{"formula": "copper tungsten sulfide (Cu₂WS₄)", "case": "two-dimensional crystal", "xc": "HSEsol", "theoretical band-gap energy [eV]": 2.58}
{"formula": "orthorhombic Ga₃Al₃P₄As₂", "sg": "Pmm2", "xc": "PBEsol+D3(BJ)", "theoretical band-gap energy [eV]": 1.29}
{"formula": "Hf2SnSe6", "sg": "P-3m1", "xc": "DFT-PBEsol", "theoretical band-gap energy [eV]": 0.21}
{"formula": "cubic LuGa₃", "sg": "Pm3̄m", "case": "+3% axial strain in the [111] direction", "xc": "optB88-vdW", "theoretical band-gap energy [eV]": 0.00, "measured": "unstrained LuGa3 (Pm-3m): band gap 0 eV (a metal, no gap)"}
{"formula": "cubic cobalt(II,III) oxide", "xc": "revPBE", "remark": "not the ground state", "theoretical band-gap energy [eV]": 0.43}
{"formula": "orthorhombic perovskite cesium lead chloride", "case": "constrained to the CsPbBr₃ lattice", "xc": "DFT-r2SCAN", "theoretical band-gap energy [eV]": 3.65}
{"formula": "AgHgAsS3", "sg": "Cc", "case": "-1.5% biaxial strain in the (001) plane", "xc": "HSE06@PBE", "theoretical band-gap energy [eV]": 2.08, "measured": "unstrained AgHgAsS3 (Cc): band gap 1.9 eV (powder)"}
{"formula": "rhombohedral PbFe₂ZrO₆", "sg": "R3", "case": "-1% axial strain in the [0001] direction", "xc": "DFT-PBE", "theoretical band-gap energy [eV]": 0.89}
{"formula": "InGaAs2", "sg": "P3m1", "case": "+1.6% biaxial strain in the (0001) plane, other dimensions held", "xc": "PBE0", "theoretical band-gap energy [eV]": 0.47, "measured": "unstrained Ga0.5In0.5As (alloy, F-43m): band gap 0.81 eV"}
{"formula": "orthorhombic MgCuPCl", "sg": "Pmm2", "case": "-0.75% axial strain in the [100] direction", "xc": "LAK", "theoretical band-gap energy [eV]": 0.00}
{"formula": "cubic strontium titanate", "xc": "DFT-PBE", "theoretical band-gap energy [eV]": 1.77, "measured": "band gap 3.2 eV (cubic perovskite)"}
{"formula": "tetragonal LaTeCl", "sg": "P4/nmm", "xc": "PBE0", "theoretical band-gap energy [eV]": 1.80}
{"formula": "B20 ruthenium monosilicide", "xc": "DFT-HSE06", "remark": "doubtful: the step to a band edge, which was taken from another method's bands, may not hold here", "theoretical band-gap energy [eV]": 0.62, "measured": "band gap 0.26 eV (electrical transport)"}
{"formula": "orthorhombic strontium fluoride (SrF₂)", "sg": "Pmc2₁", "xc": "HSE06@PBE", "theoretical band-gap energy [eV]": 8.15}
{"formula": "In2AuSb3", "sg": "Cm", "case": "Cm order", "xc": "DFT-PBEsol", "theoretical band-gap energy [eV]": 0.00}
{"formula": "trigonal ordered Mg₀.₂₅Cd₀.₅Zn₀.₂₅O", "sg": "P3m1", "case": "-4.5% (0001) biaxial strain", "xc": "r2SCAN+D3(BJ)", "theoretical band-gap energy [eV]": 0.24}